trigonal MgTiTe [P3]
functional: r2SCAN+rVV10
formation energy per atom: -0.54 eV per atom

tetragonal Ta2OsSi [P42/n], (110) slab
functional: r2SCAN
workfunction: 4.16 eV

BaIrO4 [Pm]
functional: r2SCAN
maximum on-site magnetic moment: 0.92 μ_B
net magnetization: 0.00 T
energy gain of the FM state over the most stable alternative spin configuration: -111 meV per magnetic atom

monoclinic CoAgGe [P21/m]
functional: r2SCAN
atomic volume: 14.7 A^3/atom

monoclinic Fe3O(HPO4)2(OH)3 [Cm]
functional: r2SCAN+U+rVV10
atomic volume: 11.4 A^3/atom

SiSCl2 [Pna21]
functional: SCAN
theoretical density: 2.01 g/cc
expt.: SiSCl2 (phase not stated): density = 2.04 g/cm³ (138 K, monoclinic, X-ray density)

orthorhombic MgNiFeSnSe4 [Pmmm]
functional: r2SCAN+rVV10
theoretical density: 5.53 g/cc
energy above the convex hull of competing phases: 82 meV atom⁻¹
cohesive energy: 3.83 eV per atom
D(EF): 0.37 per eV per atom

tetragonal Fe2Rh3Si [P4/mmm]
functional: r2SCAN
G: 87 GPa
elastic modulus (E): 229 GPa

cubic Fe3Ni24AlSi4 [Pm-3m]
functional: r2SCAN
formation energy per atom: -0.29 eV per atom

tetragonal Y4Rh7Ge6 [I4/mmm]
functional: the RPA on formation and cohesion (on r2SCAN's orbitals)
RPA cohesive energy: 5.59 eV per atom
random-phase-approximation (RPA) formation energy: -0.90 eV per atom

Ni2FeAlV2O8 [C2/m]
functional: r2SCAN+U
calculated minimum direct band gap: 1.22 eV

monoclinic AuHfTiO5 [P21/c]
functional: r2SCAN+U
formation energy per atom: -2.69 eV per atom

tetragonal YSbSe4 [I41/a]
functional: a learned potential, on a structure that the potential relaxed and DFT didn't
MLIP-relaxed volume (no DFT relaxation): 25.81 A^3/atom
ΔEf with both energy and relaxation from an ML potential instead of DFT: -0.874 eV per atom
energy relative to competing phases from a machine-learning potential, on a geometry optimized with the potential but not with DFT: 177 meV atom⁻¹

monoclinic MnAl(AsO4)2 [C2]
functional: HSE06
formation energy per atom: -1.76 eV per atom

orthorhombic SrNi2C2 [Cmmm]
functional: r2SCAN
theoretical density: 4.87 g/cc
energy above the convex hull of competing phases: 170 meV atom⁻¹
cohesive energy: 5.25 eV per atom
D(EF): 0.23 per eV per atom

orthorhombic VO (vanadium(II) oxide) [Pmmn], transition: Néel
functional: r2SCAN+U fit to orders
mean-field Néel temperature T_N from energy mapping: 1163 K
θCW (fit to energies of magnetic configurations): -2249 K
spin-wave bandwidth from exchange constants fitted to magnetic orderings: 222 meV
spin-wave velocity (total-energy mapping): 62.6 km/s

Li2GeO3 [Cmc21]
functional: r2SCANh
atomic volume: 10.5 A^3/atom
expt.: volume = 10.66 Å³/atom (diffraction)

cubic ThPt3 [Pm-3m], (111) slab
functional: r2SCAN
surface energy σ: 1.25 J/m²

triclinic BaSr5As3 [P1]
functional: r2SCAN
theoretical density: 4.07 g/cc
energy above the convex hull of competing phases: 24 meV atom⁻¹
cohesive energy: 3.29 eV per atom

tetragonal La2FeS4 [I-4m2]
functional: r2SCAN+rVV10
theoretical density: 4.62 g/cc
energy above the convex hull of competing phases: 63 meV atom⁻¹
cohesive energy: 5.57 eV per atom
D(EF): 0.26 per eV per atom
expt.: La2FeS4 (monoclinic superstructure): density = 4.98 g/cm³ (X-ray density, X-ray diffraction)

rhombohedral Cs2BaMo2O8 [R-3m]
functional: r2SCAN+U
theoretical density: 4.67 g/cc

tetragonal Ba2Co2O5 [I41/amd]
functional: r2SCAN
atomic volume: 15.5 A^3/atom

orthorhombic TaB (tantalum monoboride) [Pnma], spin-unpolarized
functional: r2SCAN
formation energy per atom: -0.88 eV per atom

orthorhombic CaZrSe3 (calcium zirconium selenide) [Cmcm]
functional: r2SCAN+rVV10
theoretical density: 5.02 g/cc
energy above the convex hull of competing phases: 54 meV atom⁻¹
cohesive energy: 5.08 eV per atom

HPC-bismuth trioxide
functional: DD-r2SCANH with spin-orbit coupling
DD-r²SCANH direct–fundamental gap difference Eg,dir − Eg: 0.21 eV

tetragonal Sr2TiVN4 [P4/nmm]
functional: r2SCAN
bulk modulus K: 130 GPa

tetragonal Mo4Si [P-4m2]
functional: r2SCAN
formation energy per atom: -0.23 eV per atom

Y2PtO5 [C2/c]
functional: r2SCAN
formation energy per atom: -2.59 eV per atom

orthorhombic CdZn2TeSe2 [Cmc21]
functional: HSE06
calculated Eg: 2.04 eV

rhombohedral MnZn2As2 [R-3m]
functional: r2SCAN
atomic volume: 18.6 A^3/atom

SnAs2O5 [C2/c]
functional: r2SCAN+rVV10
theoretical density: 5.61 g/cc
cohesive energy: 4.42 eV per atom

SrTi2H6 [P-1]
functional: r2SCAN
D(EF): 0.19 per eV per atom